cubic SrSi2: calculated and measured properties

### Density
| source | value | notes |
|---|---|---|
| lab | 3.35 g/cm³ | cubic |
| lab | 3.45 g/cm³ | cubic, about 1.5 wt% Ca impurity, X-ray density |
| GGA-PBE | 3.389 g/cm³ | calculated |
| r²SCAN | 3.416 g/cm³ | calculated |
| GGA-PBEsol | 3.484 g/cm³ | calculated |

### Debye temperature
| source | value | notes |
|---|---|---|
| lab | 380 K | polycrystal, from elastic constants, quoted from Hashimoto et al. |
| r²SCAN | 371.9 K | calculated |
| PET-OMAD-S (machine-learned potential) | 348 K | calculated |
| GGA-PBEsol | 345.3 K | calculated |
| PET-OMat-S (machine-learned potential) | 344.4 K | calculated |
| GGA-PBE | 352.4 K | calculated |

### Volume
| source | value | notes |
|---|---|---|
| lab | 23.26 Å³/atom | diffraction |
| lab | 23.04 Å³/atom | diffraction |
| r2SCAN+D3(BJ) | 22.9 Å³/atom | calculated |
| WC | 22.91 Å³/atom | calculated |
| MACE-MPA-0 (machine-learned potential) | 23.27 Å³/atom | calculated |
| SevenNet-0 (machine-learned potential) | 23.58 Å³/atom | calculated |
| PET-OMat-S (machine-learned potential) | 23.53 Å³/atom | calculated |
| PET-OMAD-S (machine-learned potential) | 22.78 Å³/atom | calculated |
| GGA-PBEsol | 22.84 Å³/atom | calculated |
| GGA-PBE | 23.39 Å³/atom | calculated |
| optB88-vdW | 23.72 Å³/atom | calculated |
| PBE+D3(BJ) | 22.65 Å³/atom | calculated |
| revTPSS | 23.14 Å³/atom | calculated |
| MACE-MPA-0+D3(BJ) (machine-learned potential) | 22.44 Å³/atom | calculated |
| r²SCAN | 23.3 Å³/atom | calculated |

### Lattice constant a
| source | value | notes |
|---|---|---|
| lab | 6.535 Å | SrSi2 type, cubic |
| lab | 6.54 Å | SrSi2 type |
| GGA-PBE | 6.556 Å | calculated |
| GGA-PBEsol | 6.496 Å | calculated |
| r²SCAN | 6.54 Å | calculated |

### Bulk modulus
| source | value | notes |
|---|---|---|
| lab | 50.3 GPa | SrSi2 type |
| GGA-PBE | 60.1 GPa | calculated |
| PET-OMat-S (machine-learned potential) | 58.52 GPa | calculated |
| r²SCAN | 63.29 GPa | calculated |
| GGA-PBEsol | 62.5 GPa | calculated |
| PET-OMAD-S (machine-learned potential) | 58.17 GPa | calculated |

### Band gap
| source | value | notes |
|---|---|---|
| lab | 0.04 eV | SrSi2 type, thermal gap from carrier density at 180-300 K, Hall carrier density |
| lab | 0.04 eV | infrared optical conductivity |
| GGA-PBEsol | 0.00 eV | calculated |
| r²SCAN | 0.00 eV | calculated |
| rSCAN | 0.00 eV | calculated |
| PBE+D3(BJ) | 0.00 eV | calculated |
| revTPSS | 0.00 eV | calculated |
| WC | 0.00 eV | calculated |
| LDA (VWN) | 0.00 eV | calculated |
| GGA-PBE | 0.00 eV | calculated |
| AM05 | 0.00 eV | calculated |
| DFT-LDA | 0.00 eV | calculated |
| optB88-vdW | 0.00 eV | calculated |
| r2SCAN+D3(BJ) | 0.00 eV | calculated |
| revPBE | 0.00 eV | calculated |
| TPSS | 0.00 eV | calculated |